crystal  system  method  remark  top optical phonon [cm-1]  experiment
γ-nitrogen (N)  external pressure of 3 GPa  rVV10  without LO-TO splitting  2324  N2 (Pa-3) at ambient pressure: highest zone-centre phonon = 2328 cm⁻¹ (Raman)